Computed values

* cubic thallium calcium chloride (space group Pm-3m), cell parameters taken from CsCaCl3: DFT-PBE shear modulus (VRH average) 10.90 GPa, E_VRH 27.77 GPa, elastic stiffness c11 45.00 GPa, elastic stiffness c12 8.27 GPa, elastic stiffness c44 7.57 GPa
* w-aluminum nitride: DFT-r2SCAN (remark: without LO-TO splitting) highest-frequency Γ mode without LO–TO splitting 742 cm^-1 [lab value: AlN (F-43m): highest zone-centre phonon 646 cm⁻¹ (film, infrared spectroscopic ellipsometry)]
* orthorhombic PdPtNi6 (space group Pmm2): DFT-r2SCAN electronic DOS in a window of about ±0.2 eV centered on the Fermi energy 1.352 states/eV per atom, spin polarization near the Fermi level -79.25 %, highest spin moment of any atom 0.891 μ_B
* orthorhombic ZrGeSi (space group Fdd2): DFT-PBE electronic DOS in a window of about ±0.2 eV centered on the Fermi energy 0.344 states/eV per atom
* CaPbSn2O6 (space group Amm2): DFT-PBE calculated minimum direct energy gap 2.233 eV
* NbWSe3S, sheet, biaxial strain ε_∥ = +0.8%: DFT-PBE electronic DOS in a window of about ±0.2 eV centered on the Fermi energy 0.582 states/eV per atom
* InAlSb2 (space group P3m1): PBE+D3(BJ) elastic stiffness c33 97.89 GPa, elastic stiffness c44 19.01 GPa, Hill-averaged Poisson ratio 0.284, hardness (Vickers, empirical estimate) 3.590 GPa, aggregate compressional wave velocity V_P 3.979 km/s, polycrystalline transverse sound velocity 2.186 km/s
* MgCdSnGeO6 (space group R3), -1% uniaxial strain along [1-100]: DFT-PBEsol volume per atom 11 Å3/atom
* lanthanum dititanate pyrochlore, (001)-plane biaxial strain: -1%: DFT-r2SCAN (remark: without LO-TO splitting) highest-frequency Γ mode without LO–TO splitting 733 cm^-1
* Ba2RuNbO6 (space group P4/mmm), -1.5% biaxial strain in the (110) plane: DFT (LDA) magnetic moment per atom 0.0 Bohr magnetons per atom
* rhombohedral Li2TaNbO6 (space group R3): vdW-DF (remark: doubtful: it includes the strain energy of another functional's geometry) formation enthalpy -2.9 eV/atom
* orthorhombic TiNb7N8 (space group Pmmm): MACE-MPA-0 (machine-learned potential) volume per atom 11 Å3/atom